Computed values

According to r2SCAN, Y5Ru4Rh (P4/mmm, no. 123) has a volume per atom of 19.6 A^3/atom.
According to r2SCAN, Ag6Se2ClF (R3, no. 146) has a volume per atom of 20.1 A^3/atom.
According to r2SCAN, Cu2ZrSi (Cmcm, no. 63) has a volume per atom of 14.5 A^3/atom.
According to r2SCAN, CaCuSb (P63/mmc, no. 194) has a volume per atom of 23.4 A^3/atom. As measured, it has a volume of 23.29 Å³/atom (diffraction).
According to r2SCAN, Li4HfS4 (C2/m, no. 12) has a volume per atom of 19.1 A^3/atom.
According to r2SCAN, Ba5In2Sn (I4/mcm) has a volume per atom of 44.6 A^3/atom.
At the r2SCAN+U+rVV10 level, potassium tetrachloroferrate(III) (Pnna, no. 52) shows a volume per atom of 27.9 A^3/atom. Experiment gives KFeCl4 (P21) a volume of 29.37 Å³/atom (293 K, diffraction).
According to r2SCAN, Mg3W2Al18 (Fd-3m) has a volume per atom of 16.8 A^3/atom.
According to r2SCAN, Cs2K2B10O17 (C2/c, no. 15) has a volume per atom of 13.4 A^3/atom. Measurements on it find a volume of 13.21 Å³/atom (diffraction).
According to r2SCAN, CaPtAu (Imma, no. 74) has a volume per atom of 19.8 A^3/atom.
According to r2SCAN, La2RuAu3Al4 (P-4m2) has a volume per atom of 20.1 A^3/atom.
At the r2SCAN level, Pd12Cu3Zn (P4/mmm, no. 123) shows a volume per atom of 14.2 A^3/atom.